First-principles data

Compound, Symmetry, System, measured, Method, Remark, Result
orthorhombic CuO2 (copper peroxide), "Cmcm, #63", at 10 GPa, CuO2 (Fmmm) at ambient pressure: volume = 18.93 Å³/atom (diffraction), r2SCAN+D3(BJ), -, volume 9 Å³ per atom
B2 rhodium aluminide, -, -, -, PBE, -, volume 14 Å³ per atom
Nb3TiO8, Cmmm, -3% uniaxial strain along [010], -, PBE, -, lattice constant a 6.794 Å; lattice constant b 6.701 Å; lattice constant c 6.058 Å; density 5.473 g/cm³; mean distance to the nearest neighbour 1.997 Å; longest distance from Ti to its first shell of neighbours 2.047 Å
monoclinic AgO4PRb2, "P2_1/m, #11", -, -, PBEsol, -, mean electron mass 0.46 electron masses
YIn5N6, P2/m, -, -, PET-OMAD-S (machine-learned potential), -, lowest optical phonon at the zone centre (negative if imaginary) 100.7 cm⁻¹
orthorhombic NbW4, "Fmmm, #69", uniaxial [010] strain of -1%, -, PBEsol, -, lattice constant a 3.175 Å; lattice constant b 4.440 Å; lattice constant c 22.61 Å; density 17.25 g/cm³; mean distance to the nearest neighbour 2.730 Å; shortest distance from Nb to its first shell of neighbours 2.730 Å
trigonal BGaN2, "P3m1, #156", ε_biax = +1.6% in the (0001) plane, -, LDA, -, theoretical band gap 3.2 eV
Zn5Ge3O8, Cm, -, -, r²SCAN, -, density of states within about 0.4 eV of the Fermi level 0.056 states/eV per atom
rutile platinum(IV) oxide, -, -, -, vdW-DF-cx, -, density of states within about 0.2 eV of the Fermi level 0.547 states/eV per atom
MoNi, P4/mmm, -, -, r²SCAN, -, density of states within about 0.2 eV of the Fermi level 0.951 states/eV per atom; spin polarisation near the Fermi level -36.67 %; largest spin moment on one atom 0.681 μB
SnPbO2, Cmc21, +4.5% biaxial strain in the (001) plane, -, rev-vdW-DF2, -, mean electron mass 0.30 electron masses
monoclinic AlAs5Ga7P3, "Pm, #6", "+2% (001) biaxial strain, out-of-plane dimension fixed", -, PET-OMAD-S (machine-learned potential), -, "energy relative to the unstrained cell 8.986 meV/atom; mean in-plane stress, positive in tension 3.168 GPa"
tetragonal NbO6Pb2Ti, "P4/mmm, #123", -, -, MACE-MPA-0 (machine-learned potential), without LO-TO splitting, top optical phonon 455 cm⁻¹
rhombohedral Al4CoNi2Ru, "R-3m, #166", -, -, PBE, -, lattice constant a 4.121 Å; lattice constant c 20.26 Å; density 6.444 g/cm³; mean distance to the nearest neighbour 2.495 Å; shortest distance from Ru to its first shell of neighbours 2.540 Å; longest distance from Ru to its first shell of neighbours 2.570 Å
monoclinic In2O3 (indium(III) oxide), "C2/m, #12", -, In2O3 (R-3c): volume = 12.61 Å³/atom (diffraction), PBEsol, -, volume 13 Å³ per atom
orthorhombic Al3Cu2Ni, "Fmm2, #42", in the IrCu2Al3 lattice, -, r²SCAN, -, density of states within about 0.2 eV of the Fermi level 0.406 states/eV per atom
orthorhombic F6NaTlZn2, "Pmm2, #25", -, -, PBEsol, -, energy of formation -2.3 eV per atom
Sr2SbNbO6, Amm2, -, -, PBE, -, theoretical band gap 2.6 eV
Ga2Al2SiO8, C2/m, -, -, PBE, -, lattice constant a 12.14 Å; lattice constant b 2.919 Å; lattice constant c 9.272 Å; density 4.370 g/cm³; mean distance to the nearest neighbour 1.832 Å; β of the conventional cell 126.1 °
cubic Ge (germanium), "Ia-3, #206", at 4 GPa, "Ge (diamond, Fd-3m) at ambient pressure: highest zone-centre phonon = 300.7 cm⁻¹ (single crystal, 298 K, Raman scattering)", GFN1-xTB (tight binding), without LO-TO splitting, top optical phonon 232 cm⁻¹
GeS (germanium monosulfide), -, sheet, -, TPSS, -, electron affinity 3.1 eV
cubic ILiO6Pb2, "Fm-3m, #225", -, -, HSE06@PBE, -, theoretical smallest direct gap 3.912 eV
tetragonal ZrGeO4 (zirconium germanate), "P-4m2, #115", -, -, PBEsol, -, theoretical band gap 0.9 eV
AgBr4Sb, -, sheet, -, r²SCAN, -, ionization potential 6.3 eV